## In$_2$Ga$_2$P$_3$As (R3m)
vdW-DF-C09 results
V/N: 24 Å³/atom

## Mg2Zn5S5Se2 (R3m)
SG4 results
m$_e$*: 0.16 m_0

## Ge3Sc2Se3Te3 (R3m), +3.6% biaxial strain in the (0001) plane
HSE06 hybrid DFT results
calculated VBM–CBM gap: 0.0 eV

## La$_3$Cu$_4$Al$_4$ (I$\bar{4}$3m), on the lattice of La3Cu4Sn4
DFT (PBEsol) results
N(E) within ~0.4 eV of E$_F$: 0.543 states/eV per atom

## MoNi$_2$Zn (P4/mmm)
WC results
calculated VBM–CBM gap: 0.0 eV

## Sr$_2$Pt$_4$Ga$_3$Al (P$\bar{4}$m2), +1% uniaxial strain along [001]
r2SCAN meta-GGA results
N(E) within ~0.2 eV of E$_F$: 0.464 states/eV per atom
E$_{strain}$: 0.155 meV atom⁻¹
uniaxial stress (+ tensile, − compressive): 0.624 GPa

## La$_2$CoRu$_2$Ni (C2/m)
r2SCAN meta-GGA results
mass density: 9.280 g cm⁻³
average nearest-neighbor distance ⟨d$_{NN}$⟩: 2.766 Å
cell parameter a: 9.014 Å
b: 5.193 Å
lattice constant c: 5.511 Å
β (conventional cell): 124.0 deg

## Pb2CuReO6 (Fm-3m)
AM05 results
net spin moment: 0.0 μB per atom

## Ba4O3 (R-3m), at 4 GPa
SCAN+rVV10 results
N(E) within ~0.2 eV of E$_F$: 0.337 states/eV per atom

## VAg$_3$ (I4/mmm)
HSE06 hybrid DFT results
remark: not the ground state
calculated VBM–CBM gap: 0.0 eV

## CdInBiTe (R3m)
HSE06 hybrid DFT results
calculated VBM–CBM gap: 0.0 eV

## CsKSn2As2 (P3m1)
PET-OMat-S+D3(BJ) (machine-learned potential) results
elastic stiffness constant C$_{44}$: 17.65 GPa
Poisson's ratio ν$_H$ in the Hill approximation: 0.262
longitudinal acoustic velocity (polycrystalline average): 3.192 km s⁻¹
v$_t$ (polycrystal): 1.814 km s⁻¹
Debye temperature from elastic constants: 186.8 K

## lanthanum yttriate (LaYO$_3$) (P$\bar{6}$m2), -0.8% biaxial strain in the (0001) plane
r2SCAN meta-GGA results
directionally averaged hole effective mass (harmonic mean): 1.618 m_0
E$_{strain}$: 1.981 meV atom⁻¹
average in-plane stress (σ$_{xx}$ + σ$_{yy}$)/2 (tensile > 0): -1.731 GPa

## MoMnFeGa (F$\bar{4}$3m)
vdW-DF-C09 results
remark: without LO-TO splitting
top zone-centre optical mode: 302 1/cm

## La$_2$FeScSe$_6$ (Fm$\bar{3}$m), at 2 GPa
DFT (PBEsol) results
V/N: 22 Å³/atom

## Pt$_2$Ge$_2$TeSe (P2$_1$), +2% uniaxial strain along [010]
HSE06 hybrid DFT results
V/N: 20 Å³/atom

## NpSe (Pm-3m)
DFT (PBEsol) results
mass density: 12.57 g cm⁻³
average nearest-neighbor distance ⟨d$_{NN}$⟩: 3.004 Å
cell parameter a: 3.469 Å
mean distance d$_{avg}$ of the 8 nearest atoms from the Se site: 3.004 Å

## RbKSnCl$_6$ (I$\bar{4}$)
LAK results
remark: doubtful
directionally averaged hole effective mass (harmonic mean): 2.096 m_0

## monoclinic IrBi2 (C2/m, monoclinic)
TM results
N(E) within ~0.2 eV of E$_F$: 0.508 states/eV per atom

## CsFeI2Br (C2/m), spins 120° spiral
DFT (PBEsol) results
max. atomic spin moment m$_s$: 3.189 Bohr magnetons
energy difference E − E(ferromagnetic start): -2.551 meV per Fe atom

## Fe$_4$Pd$_3$Ni (I4/mmm), -0.8% biaxial strain in the (001) plane
SevenNet-l3i5 (machine-learned potential) results
E$_{strain}$: 1.206 meV atom⁻¹
average in-plane stress (σ$_{xx}$ + σ$_{yy}$)/2 (tensile > 0): -1.879 GPa

## tetragonal LiVPt2 (P4/mmm, tetragonal)
MACE-MPA-0 (machine-learned potential) results
V/N: 14 Å³/atom

## SrAgZn (P$\bar{6}$2m)
r2SCAN+SOC results
formation enthalpy: -0.2 eV atom⁻¹

## C$_{14}$H$_{14}$B$_2$N$_2$O$_{12}$Pt (P$\bar{1}$), at 3 GPa
HLE17 results
calculated VBM–CBM gap: 2.1 eV

## TlH$_2$N (P2$_1$/m), +1% biaxial strain in the (001) plane
r2SCAN+rVV10 results
remark: doubtful: a label or description may not fit the structure that was computed
directionally averaged hole effective mass (harmonic mean): 0.762 m_0
E$_{strain}$: 0.044 meV atom⁻¹
average in-plane stress (σ$_{xx}$ + σ$_{yy}$)/2 (tensile > 0): 0.323 GPa

## C8H2Br4O4 (C2/m)
rVV10 results
V/N: 16 Å³/atom
measured: volume 16.09 Å³/atom (293 K, diffraction)

## orthorhombic silver aluminium oxide, +1.5% uniaxial strain along [010]
rev-vdW-DF2 results
calculated VBM–CBM gap: 0.8 eV
measured: unstrained AgAlO2 (Pna21): band gap 2.83 eV

## Cd7ZnSeTe7 (R3m), -2% biaxial strain in the (0001) plane
r2SCAN meta-GGA results
calculated VBM–CBM gap: 0.8 eV

## SiP (R3m)
HSE06+D3(BJ) results
calculated minimum vertical band gap: 2.636 eV
measured: SiP (Cmc21): band gap 1.71 eV

## Ga3AlN4 (P3m1), +1.6% uniaxial strain along [0001]
DFT-LDA results
m$_e$*: 0.21 m_0

## Na$_2$BaSrB$_2$O$_6$ (C2/m), C2/m order with 40% unlike pairs
PBE0-1/3 results
calculated VBM–CBM gap: 7.1 eV

## MoFeGa (Imm2), spins parallel
mBEEF results
net spin moment: 0.5 μB per atom